Hf₂ZrLiN (#123) was studied in PET-OMat-S (machine-learned potential) (remark: without LO-TO splitting), where its maximum zone-center phonon frequency (no LO-TO splitting) equals 552 cm^-1.
Ba₂CuZnGe₂ (#187) was studied in PET-OMAD-S (machine-learned potential) (remark: without LO-TO splitting), where its maximum zone-center phonon frequency (no LO-TO splitting) equals 209 cm^-1.
BaVAsO6 (P312) was studied in DFT (r2SCAN) (remark: without LO-TO splitting), where its maximum zone-center phonon frequency (no LO-TO splitting) equals 735 cm^-1.
BaPt₂B₂C (#139) was studied in PET-OMat-S (machine-learned potential) (remark: without LO-TO splitting), where its maximum zone-center phonon frequency (no LO-TO splitting) equals 1233 cm^-1.
Within DFT (PBEsol), InAl₂N₃ (#44) (ε_biax = +3.6% in the (001) plane) (remark: without LO-TO splitting) is found to have a maximum zone-center phonon frequency (no LO-TO splitting) of 679 cm^-1.
Within hybrid DFT (HSE06), LaFeGe₃ (#107) (ε_biax = -1.5% in the (001) plane) (remark: without LO-TO splitting) is found to have a maximum zone-center phonon frequency (no LO-TO splitting) of 323 cm^-1.
ScBiO₃ (#148) was studied in DFT (PBEsol) (remark: without LO-TO splitting), where its maximum zone-center phonon frequency (no LO-TO splitting) equals 564 cm^-1.
Within DFT (r2SCAN), chalcostibite CuSbS2 (Pnma) (-1.6% uniaxial strain along [010]) (remark: without LO-TO splitting) is found to have a maximum zone-center phonon frequency (no LO-TO splitting) of 345 cm^-1. As measured, CuSbS2 (orthorhombic chalcostibite, Pnma) has a highest zone-centre phonon of 332 cm⁻¹ (film, Raman spectroscopy).
Within rVV10, W₃MoSe₂Te₆ (#156) (remark: without LO-TO splitting) is found to have a maximum zone-center phonon frequency (no LO-TO splitting) of 275 cm^-1.
RbPBr₆ (#12) (ε_biax = +3% in the (001) plane) was studied in DFT (r2SCAN) (remark: without LO-TO splitting), where its maximum zone-center phonon frequency (no LO-TO splitting) equals 342 cm^-1.
Cu2Al (Cmmm) was studied in DFT (PBEsol) (remark: without LO-TO splitting), where its maximum zone-center phonon frequency (no LO-TO splitting) equals 328 cm^-1.
Within hybrid DFT (HSE06), ZnAl₃ (#187) (remark: without LO-TO splitting) is found to have a maximum zone-center phonon frequency (no LO-TO splitting) of 280 cm^-1.
Hf₃Al₂B₄ (#155) ([11̄00] axis strained by +1.6%, remaining dimensions unchanged) was studied in DFT (r2SCAN) (remark: without LO-TO splitting), where its maximum zone-center phonon frequency (no LO-TO splitting) equals 724 cm^-1.
Within DFT (PBEsol), YTeH (#194) (remark: without LO-TO splitting) is found to have a maximum zone-center phonon frequency (no LO-TO splitting) of 961 cm^-1.
Li₂TlAsO₄ (#121) was studied in DFT (PBEsol) (remark: without LO-TO splitting), where its maximum zone-center phonon frequency (no LO-TO splitting) equals 755 cm^-1.
In2Sb2S3Se3 (R3m) was studied in rVV10 (remark: without LO-TO splitting), where its maximum zone-center phonon frequency (no LO-TO splitting) equals 255 cm^-1.